DFT results

compound & symmetry & system & observed & functional & remark & result \\
\hline
SbNbTe4 & Pmn21 & sheet, 1 layer & - & DFT (LDA) & - & DOS within ~0.2 eV of E$_F$ 0.544 states/eV per atom \\
trigonal ordered Ge$_{1.5}$Si$_{1.5}$C(11$\bar{2}$0) & P3m1 & 8.4 Å thick & - & DFT-PBEsol & - & surface energy 0.56 J/m² \\
SnBiSbTe4 & R3m & - & - & DFT-PBE & - & calculated E$_g$^dir 0.214 eV \\
hexagonal In & P6$_3$/mmc & - & - & PBEsol+D3(BJ) & - & DOS within ~0.2 eV of E$_F$ 0.433 states/eV per atom \\
hexagonal CoAg & P6$_3$/mmc & - & - & DFT-PBEsol & - & elastic stiffness coefficient c$_{12}$ 153.1 GPa; elastic stiffness coefficient c$_{13}$ 86.71 GPa; elastic stiffness coefficient c$_{33}$ 236.8 GPa; elastic stiffness coefficient c$_{44}$ 42.57 GPa; maximum atom-resolved spin moment 1.737 Bohr magnetons; Poisson's ratio (Voigt–Reuss–Hill average) 0.339 \\
orthorhombic AlN & Cmc2$_1$ & Cd at the Al position, 12.5% Cd doping, +3% biaxial strain in the (10$\bar{1}$0) plane & - & PBE+D3 & - & cell spin magnetic moment 1 Bohr magnetons; maximum atom-resolved spin moment 0.101 Bohr magnetons \\
PtNiGe2 & Pmc21 & - & - & DFT-PBE & - & cell parameter a 3.599 angstrom; unit-cell edge length b 6.060 angstrom; cell parameter along the c axis 5.609 angstrom; theoretical density 10.83 g/cm3; mean nearest-neighbour (NN) spacing 2.426 angstrom; closest atom–atom distance 2.411 angstrom \\
tetragonal Fe$_2$CoNi & P4/mmm & - & - & DFT-PBEsol & - & DOS within ~0.2 eV of E$_F$ 1.169 states/eV per atom; ⟨v$_F$⟩ 2.490 10⁵ m/s; spin polarization around the Fermi energy -74.68 %; maximum atom-resolved spin moment 2.714 Bohr magnetons \\
Cs2Y2Hg2Se5S & Amm2 & - & - & MACE-MPA-0 (machine-learned potential) & - & atomic volume 32.3 Å³/atom \\
orthorhombic Ti$_2$HgSn & Pmmm & - & - & DFT-r2SCAN & - & calculated band gap E$_g$ 0.00 eV \\
monoclinic NbW$_2$CN$_2$(100) & C2 & 9.1 Å thick & - & DFT-PBE & - & DOS within ~0.2 eV of E$_F$ 0.375 states/eV per atom \\
Zr2AlN & P63/mmc & In substituting for Al, 1 in 8 & - & DFT-PBE & - & DOS within ~0.4 eV of E$_F$ 0.384 states/eV per atom \\
WReMoS$_3$Se$_3$ & - & two-dimensional (2D) nanosheet & - & DFT (LDA) & doubtful: it includes the strain energy of another functional's geometry & formation enthalpy -0.63 eV atom⁻¹ \\
monoclinic PdNiAuAg & Cm & Cu at the Pd position, Cu doping level: 25% & - & DFT-PBE & doubtful & DOS within ~0.4 eV of E$_F$ 0.851 states/eV per atom; spin polarization around the Fermi energy -24.97 % \\
monoclinic Sn$_2$Ge$_3$SiN$_8$ & Pm & - & - & DFT-PBE & - & mean nearest-neighbour (NN) distance of tin for a coordination number of 4 2.024 angstrom \\
hexagonal NbSiC$_2$ & P6$_3$mc & Ta at the Nb position, site fraction 1/8 & - & DFT-PBEsol & - & DOS within ~0.4 eV of E$_F$ 0.376 states/eV per atom \\
cubic CoFe(110) & Pm$\bar{3}$m & 4.0 Å thick & - & DFT-r2SCAN & doubtful: it includes the strain energy of another functional's geometry & surface energy 2.66 J/m² \\
PbO & P4/nmm & - & smallest direct gap = 2.84 eV (300 K, optical absorption) & DFT-HSE06 & - & calculated E$_g$^dir 3.109 eV \\
orthorhombic MgCdZn$_2$O$_4$ & Amm2 & - & - & DFT-PBE & - & directional harmonic mean hole mass ⟨1/m$_h$*⟩⁻¹ 0.522 m₀ \\
Sr4Zr3SnO12 & P4/m & - & - & PBE0@PBE & - & calculated band gap E$_g$ 6.37 eV \\
alpha-quartz-type GaAsO$_4$ & - & - & formation enthalpy = -240.6 kcal/mol (298 K) & DFT-r2SCAN & - & formation enthalpy -1.65 eV atom⁻¹ \\
Ag6InSn & P4/mmm & - & - & rSCAN & - & DOS within ~0.4 eV of E$_F$ 0.268 states/eV per atom \\
Pt3IrSi4 & Cm & - & - & MS2 & doubtful: it includes the strain energy of another functional's geometry & formation enthalpy -0.59 eV atom⁻¹ \\
Li4AlTaO6 & Amm2 & - & - & DFT-PBEsol & - & calculated E$_g$^dir 3.634 eV \\